First-principles data

| Formula | Space group | Case | Theory | Gibbs free energy relative to the stable Pourbaix phases at 0.34 V and pH 0 [eV atom⁻¹] | Fraction of non-O, non-H atoms dissolved or released as gas at pH 0 and 0.34 V [%] | PBR based on oxygen-containing solid products (pH 0, 0.34 V) |
|---|---|---|---|---|---|---|
| monoclinic RhRu5 | Cm, #8 | pH: 0 | a Pourbaix diagram (r2SCAN, with tabulated energies of ions and oxides) | 0.01 | 0.00 | 0.0 |